DFT results

| crystal | space group | system | theory | remark | result | observed |
|---|---|---|---|---|---|---|
| Sc6NiSi3 | Pmmm | no spin | DFT (PBE) | - | formation energy -0.65 eV atom⁻¹ | - |
| BaGaSnH | P3m1 | - | HSE06 hybrid DFT | - | calculated direct gap E_g^dir 0.81 eV | - |
| monoclinic AlCu3Li2O6 | C2/m | - | r2SCAN meta-GGA | - | average volume per atom 9.1 Å^3/atom | - |
| monoclinic Br2H6NP | P21/m | - | r²SCAN+D4 | - | calculated direct gap E_g^dir 3.52 eV | - |
| monoclinic AgCl4Ni | P2/m | - | r²SCAN+U | - | ρ 3.73 g/cc; decomposition energy ΔE_d (compound minus competing phases) 36 meV/atom | - |
| orthorhombic Au2K2S4Sn | C222 | - | r2SCAN meta-GGA | - | ρ 4.87 g/cc; decomposition energy ΔE_d (compound minus competing phases) 51 meV/atom; energy of cohesion 3.38 eV atom⁻¹ | Au2K2S4Sn (triclinic, P-1): density = 4.941 g/cm³ (X-ray density) |
| NiRhO3 | R-3 | transition: Curie | PBE linear response, Monte Carlo | - | Curie point from linear-response theory 254 K | - |
| defect chalcopyrite Al2CdSe4 | I-4 | - | HSE06 hybrid DFT | - | calculated bandgap energy 3.06 eV | band gap = 2.95 eV (single crystal, 295 K, transmittance and reflectance) |
| orthorhombic PtTm2 | Pnma | - | DFT (PBE) | 4f moments left out | net spin moment 0.00 μB/atom | - |
| tetragonal Cu2S4Tl2Zr | P42/mcm | - | r²SCAN+rVV10 | - | average volume per atom 22.6 Å^3/atom | - |
| monoclinic Br2CrI2V | C2/c | - | r²SCAN+U+rVV10 | - | average volume per atom 29.5 Å^3/atom | - |
| monoclinic Fe3N2NaO2 | Pc | - | r2SCAN meta-GGA | - | largest atom-resolved magnetic moment 3.47 Bohr magnetons; magnetization 0.00 T; E(lowest non-FM order) − E(FM) -603 meV per magnetic atom | - |
| BaAs2P | C2/m | - | r²SCAN+rVV10 | - | ρ 4.95 g/cc; decomposition energy ΔE_d (compound minus competing phases) 11 meV/atom; energy of cohesion 3.78 eV atom⁻¹ | - |
| monoclinic BrCl4P | Cm | - | HSE06+D3 | - | net spin moment 0.00 μB/atom | - |
| ZnFe2RuO6 | R3 | - | r2SCAN meta-GGA | - | average volume per atom 10.3 Å^3/atom | - |
| tetragonal ordered Hg0.5Cd0.5Se | I-42d | - | HSE06 hybrid DFT | - | calculated direct gap E_g^dir 0.67 eV | - |